Computed values

formula & space group & case & lab value & theory & remark & volume [Å³/atom] \\
\hline
Hf$_4$Si$_2$GeZn & P-6m2, No. 187 & - & - & PBEsol+SOC & - & 19 \\
C$_{18}$H$_4$F$_4$N$_4$S$_4$ & P-1, No. 2 & at 2 GPa & C18H4F4N4S4 (P-1) at ambient pressure: volume 12.15 Å³/atom (93 K, diffraction) & rVV10 & - & 11 \\
In$_2$Ga$_2$PSb$_3$ & P3m1, No. 156 & -1.6% biaxial strain in the (0001) plane & - & DFT-PBEsol & - & 29 \\
NiIn$_5$ & I4/mcm, No. 140 & - & - & MACE-MPA-0 (machine-learned potential) & - & 23 \\
KYbBr$_3$ & Pm-3m, No. 221 & +1.5% biaxial strain in the (111) plane & - & DFT (r2SCAN) & - & 36 \\
ScLiIn$_2$ & P4/mmm, No. 123 & - & - & optPBE-vdW & - & 22 \\
CsMgBiCl6 & P312 & at 3 GPa & - & PET-MAD-S 1.6 (machine-learned potential) & - & 29 \\
carbon disulfide & C2/c, No. 15 & - & - & PET-OMAD-S+D3(BJ) (machine-learned potential) & - & 23 \\
CrFeH & Pmma, No. 51 & +0.75% biaxial strain in the (100) plane & - & DFT (r2SCAN) & - & 8 \\
UAgAl & P63/mmc & - & - & DFT (r2SCAN) & - & 20 \\
Ni$_3$Co$_7$ & C2/m, No. 12 & - & - & PET-OMat-S (machine-learned potential) & - & 11 \\
ordered PbTe$_{0.2}$Se$_{0.8}$ & C2/m, No. 12 & at 3 GPa & - & PET-OMAD-S (machine-learned potential) & - & 28 \\
SrCaMgPAs & Cmc2$_1$, No. 36 & +1.2% biaxial strain in the (100) plane & - & DFT-PBEsol & - & 26 \\
FeNi9Zn2 & P4/mmm & -1% biaxial strain in the (001) plane & - & DFT-PBEsol & - & 11 \\
CoPtNi2Si5 & Imm2 & +4.5% biaxial strain in the (001) plane & - & PET-OMat-S (machine-learned potential) & - & 14 \\
Co$_3$Ag$_6$Sn$_2$Bi & P3m1, No. 156 & - & - & hybrid DFT (HSE06) & doubtful & 19 \\
FeBr3 & R-3 & - & - & rVV10 & not the ground state & 28 \\
MAX-phase Mo$_2$GaC & - & - & - & DFT-PBEsol & - & 13 \\
In$_2$B$_2$PAs$_3$ & Cm, No. 8 & +0.75% biaxial strain in the (010) plane & - & PET-OMAD-S (machine-learned potential) & - & 20 \\
Ta$_6$WSi & Pm-3, No. 200 & - & - & SevenNet-0 (machine-learned potential) & - & 17 \\
tantalum & Fm-3m, No. 225 & - & Ta (P-421m): volume 18.41 Å³/atom (diffraction) & OFR2 & - & 18 \\
delta′-dititanium nitride & - & +1.5% biaxial strain in the (110) plane & unstrained Ti2N (I41/amd): volume 12.58 Å³/atom (diffraction) & PET-OMAD-S (machine-learned potential) & - & 13 \\
Sc$_5$AsO$_4$ & Immm, No. 71 & - & - & DFT-PBEsol & - & 13 \\
NbZn$_2$Co & P4/mmm, No. 123 & - & - & DFT-PBEsol & - & 14 \\